Computed values

K4CrAsP2 in I4/m
functional: r2SCAN+rVV10
theoretical density: 2.63 g cm⁻³
E_coh: 2.66 eV atom⁻¹
Fermi-level density of states: 0.499 per eV per atom

CdHfTeO₆ in P3̄1c
functional: r2SCANh
calculated Eg^dir: 4.36 eV
calculated band gap with SOC: 4.37 eV
theoretical density: 7.84 g cm⁻³
E_hull (compound itself excluded from the hull): 64 meV/atom

MgWO₄ in P6₃mc
functional: HSE06
calculated bandgap energy: 6.65 eV
experiment: MgWO4 (P2/c): band gap 4.95 eV (77 K, excitation threshold of thermally stimulated luminescence)

NpPt₂Ge₂ in P4/nmm
functional: r2SCAN
formation energy per atom: -0.82 eV atom⁻¹